{"formula": "Cs2BaV4O12", "sg": "P4/mmm, no. 123", "xc": "r²SCAN", "cell volume per atom [Å³ per atom]": 19.7}
{"formula": "PtNiSi2", "sg": "Pmn21, no. 31", "case": "-0.75% [010] uniaxial strain", "xc": "r²SCAN", "D(E) averaged from about 0.2 eV below to about 0.2 eV above E_F [states/eV per atom]": 0.255}
{"formula": "Zn3SeTe2", "sg": "Imm2", "xc": "r²SCAN", "remark": "doubtful: it includes the strain energy of another functional's geometry", "E_f [eV/atom]": -0.64}
{"formula": "MoSeTe", "case": "nanosheet", "xc": "PET-OMat-S (machine-learned potential)", "remark": "without LO-TO splitting", "top zone-centre optical mode [1/cm]": 317}
{"formula": "Ba2ZrTiO6", "sg": "P4/mmm, no. 123", "xc": "SevenNet-l3i5 (machine-learned potential)", "elastic constant C44 [GPa]": 90.87}
{"formula": "Ta3VO10", "sg": "Amm2", "case": "-0.8% biaxial strain in the (001) plane", "xc": "r²SCAN", "distance from tantalum to the furthest atom in its first coordination sphere [Å]": 2.009, "ε_⊥ (normal to the (001) plane) [%]": 0.543}
{"formula": "Zn2SnSiO6", "sg": "R3, no. 146", "case": "(0001) in-plane biaxial strain of +2.4%", "xc": "GW (G₀W₀@PBE)", "theoretical smallest valence-to-conduction band gap at the same k-point [eV]": 3.934}
{"formula": "Mg2TlAlI8", "sg": "Cmmm, no. 65", "xc": "PBEsol", "cell volume per atom [Å³ per atom]": 36.7}
{"formula": "rutile-type SiO2", "xc": "HSEsol", "theoretical band gap [eV]": 7.46, "measured": "optical gap = 8.75 eV (single crystal, 290 K, optical absorption threshold)"}
{"formula": "antiperovskite Sc3AlC", "xc": "SevenNet-l3i5 (machine-learned potential)", "remark": "without LO-TO splitting", "top zone-centre optical mode [1/cm]": 397}
{"formula": "InGa2Al3P6", "sg": "Pm, no. 6", "xc": "r²SCAN", "calculated density [g/cm³]": 3.393, "nearest-neighbor distance averaged over all atoms [Å]": 2.375, "lattice parameter a [Å]": 6.782, "unit-cell parameter b [Å]": 3.917, "unit cell dimension c [Å]": 9.601, "β (conventional cell) [°]": 90.01}
{"formula": "LaPt3B", "sg": "P6/mmm, no. 191", "case": "(0001) in-plane biaxial strain of -1.6%", "xc": "r²SCAN", "remark": "doubtful", "strain energy [meV/atom]": 10.07}
{"formula": "wurtzite CdSe", "case": "under 6 GPa", "xc": "LDA", "conduction-band effective mass [m_e]": 0.06, "measured": "CdSe (wurtzite, P63mc) at ambient pressure: electron mass = 0.13 m_e (300 K)"}
{"formula": "Ga4AlSb5", "sg": "I-4, no. 82", "xc": "MACE-MPA-0 (machine-learned potential)", "E_f [eV/atom]": -0.17}
{"formula": "AgTlSe2", "sg": "P3m1, no. 156", "xc": "PBEsol", "theoretical band gap [eV]": 0.00, "measured": "AgTlSe2 (phase not stated): band gap = 0.72 eV"}
{"formula": "monoclinic ZrO2", "case": "(010) in-plane biaxial strain of -1%", "xc": "rigid-ion Morse (force field)", "cell volume per atom [Å³ per atom]": 11.6, "measured": "unstrained ZrO2 (P21/c): volume = 11.73 Å³/atom (298 K, diffraction)"}
{"formula": "GeBiSb3Te7", "sg": "P3m1", "case": "+3% biaxial strain in the (0001) plane", "xc": "rev-vdW-DF2", "strain energy [meV/atom]": 11.50, "mean biaxial stress (tension positive) [GPa]": 1.874}
{"formula": "Al8As7Sb", "sg": "Pmm2", "xc": "PBEsol", "minimum optical phonon frequency ω_min at the Γ point (imaginary modes negative) [1/cm]": 52.97}
{"formula": "Hf3S4Se2", "sg": "P-3m1, no. 164", "xc": "PBE+D3(BJ)", "remark": "without LO-TO splitting", "top zone-centre optical mode [1/cm]": 324}
{"formula": "Mo3WS8", "sg": "Imm2, no. 44", "case": "+1.5% [001] uniaxial strain", "xc": "GFN1-xTB (tight binding)", "theoretical smallest valence-to-conduction band gap at the same k-point [eV]": 1.427}
{"formula": "TlVP2Br2", "sg": "P-6m2, no. 187", "xc": "vdW-DF2", "D(E) averaged from about 0.2 eV below to about 0.2 eV above E_F [states/eV per atom]": 0.486}
{"formula": "TiHf2NbSi4", "sg": "Pmmm, no. 47", "case": "(100) in-plane biaxial strain of +1.6%", "xc": "PBEsol", "lattice parameter a [Å]": 3.657, "unit-cell parameter b [Å]": 4.611, "unit cell dimension c [Å]": 7.671, "calculated density [g/cm³]": 7.831, "nearest-neighbor distance averaged over all atoms [Å]": 2.622, "shortest center-to-vertex distance in the Si coordination polyhedron [Å]": 2.581}
{"formula": "CdCl2-type CoCl2", "sg": "R-3m", "case": "-0.8% uniaxial strain along [11-20]", "xc": "vdW-DF-C09", "remark": "without LO-TO splitting", "top zone-centre optical mode [1/cm]": 274}
{"formula": "Mg3Na2P2S", "sg": "P4/mmm, no. 123", "case": "(001) in-plane biaxial strain of -2.4%", "xc": "SevenNet-0 (machine-learned potential)", "minimum optical phonon frequency ω_min at the Γ point (imaginary modes negative) [1/cm]": -43.62}
{"formula": "AuZr2", "sg": "I4/mmm, no. 139", "xc": "PW91", "D(E) averaged from about 0.2 eV below to about 0.2 eV above E_F [states/eV per atom]": 0.528, "Fermi velocity averaged over the Fermi surface [10⁵ m/s]": 4.360}
{"formula": "SnGeSi2O8", "sg": "Imm2, no. 44", "case": "(001) in-plane biaxial strain of +2%", "xc": "PBEsol", "conduction-band effective mass [m_e]": 0.30}
{"formula": "antiperovskite Ca3SnO", "sg": "Pm-3m, no. 221", "case": "+1.5% biaxial strain in (001), no Poisson relaxation", "xc": "MACE-MPA-0+D3(BJ) (machine-learned potential)", "strain energy [meV/atom]": 4.305, "mean biaxial stress (tension positive) [GPa]": 2.030}
{"formula": "Ta5MoN6", "sg": "Pmm2, no. 25", "xc": "rev-vdW-DF2", "cell volume per atom [Å³ per atom]": 10.6}
{"formula": "Hf2V", "sg": "P-3m1, no. 164", "case": "(0001) in-plane biaxial strain of +1%", "xc": "PW91", "D(E) averaged from about 0.2 eV below to about 0.2 eV above E_F [states/eV per atom]": 1.030}
{"formula": "TiSn4S8Se2", "sg": "P3m1, no. 156", "xc": "PET-MAD-S 1.6 (machine-learned potential)", "remark": "doubtful: it includes the strain energy of another functional's geometry", "E_f [eV/atom]": -0.67}
{"formula": "Ni2Si", "sg": "I4/mmm, no. 139", "xc": "PBE", "minimum optical phonon frequency ω_min at the Γ point (imaginary modes negative) [1/cm]": 213.7}
{"formula": "SiGe3", "sg": "P-6m2", "case": "+2% uniaxial strain along [1-100]", "xc": "PBEsol", "strain energy [meV/atom]": 3.725, "uniaxial stress (tension positive) [GPa]": 2.635}